Computed values

revPBE run on CdCuHfO6Sn (space group R3) (remark: doubtful: it includes the strain energy of another functional's geometry) finished: ΔEf = -1.6 eV/atom
r2SCAN+rVV10 run on CrO4Re (space group P-43m) (remark: doubtful: it includes the strain energy of another functional's geometry) finished: ΔEf = -1.5 eV/atom
DFT (PBE) run on K2AlBZrO6 (space group R3m) finished: ΔEf = -2.6 eV/atom
DFT (PBEsol) run on Mn3Ge (space group P63/mmc) finished: ΔEf = -0.1 eV/atom
WC run on S6Sn2Zr, ultrathin sheet (remark: doubtful: it includes the strain energy of another functional's geometry) finished: ΔEf = -0.8 eV/atom
DFT-LDA run on C2Ge3 (space group Cm) finished: ΔEf = 0.6 eV/atom
DFT (PBE) run on As2Ba4Br4CsK (space group Imm2) finished: ΔEf = -1.6 eV/atom
PET-MAD-S 1.6+D3(BJ) (machine-learned potential) run on S7SeW4 (space group R3m), ultrathin sheet, 1 layer finished: ΔEf = -0.9 eV/atom
SevenNet-l3i5 (machine-learned potential) run on ZrSnSi2O8 (space group Immm) finished: ΔEf = -2.4 eV/atom
LAK run on BaH3NSe6Sr (space group P-62c) (remark: doubtful: it includes the strain energy of another functional's geometry) finished: ΔEf = -0.6 eV/atom
PET-MAD-S 1.6 (machine-learned potential) run on Al5As4GaSb2 (space group Pmm2) finished: ΔEf = -0.5 eV/atom
PBE+D3(BJ) run on O5TaV (space group P2_1/m), ultrathin sheet, 1 layer finished: ΔEf = -2.5 eV/atom
DFT (PBE) run on CGe4Sn3 (space group P-43m) (remark: doubtful: it includes the strain energy of another functional's geometry) finished: ΔEf = 0.4 eV/atom
SevenNet-l3i5 (machine-learned potential) run on CoGe2RhV2 (space group Pmn2_1) (remark: doubtful: it relaxed to a cell whose proportions differ from the given one's by over 8%) finished: ΔEf = -0.4 eV/atom
RPBE run on chromatite (CaCrO4) finished: ΔEf = -2.5 eV/atom [measured: formation enthalpy -1379.1 kJ/mol (single crystal, 298 K)]
MACE-MPA-0 (machine-learned potential) run on CuSbTi (space group P6_3/mmc) finished: ΔEf = -0.2 eV/atom
SevenNet-l3i5 (machine-learned potential) run on rock-salt BaO (space group Fm-3m) finished: ΔEf = -2.5 eV/atom [measured: formation enthalpy -548 kJ/mol (quoted experimental value)]
PET-OMat-S (machine-learned potential) run on Al3GaN4 (space group P3m1) finished: ΔEf = -1.2 eV/atom
DFT (PBEsol) run on Ge3N8Sn3 (space group P-6) (remark: doubtful) finished: ΔEf = 0.1 eV/atom
PET-OMat-S (machine-learned potential) run on CN5Ta2W4 (space group Cm) finished: ΔEf = -0.5 eV/atom
DFT (PBE) run on Ca2IN (space group R-3m) (remark: doubtful: it includes the strain energy of another functional's geometry) finished: ΔEf = -1.2 eV/atom
PW91 run on O2Ti (space group P6_222) (remark: doubtful: it includes the strain energy of another functional's geometry) finished: ΔEf = -3.0 eV/atom [measured: O2Ti (orthorhombic): formation enthalpy -912 kJ/mol, or -3.15 eV/atom (293 K)]
MACE-MPA-0+D3(BJ) (machine-learned potential) run on NbO8Sc2Ta (space group Cm) finished: ΔEf = -3.3 eV/atom
SevenNet-l3i5 (machine-learned potential) run on O4SiTi (space group Pmc2_1) finished: ΔEf = -2.9 eV/atom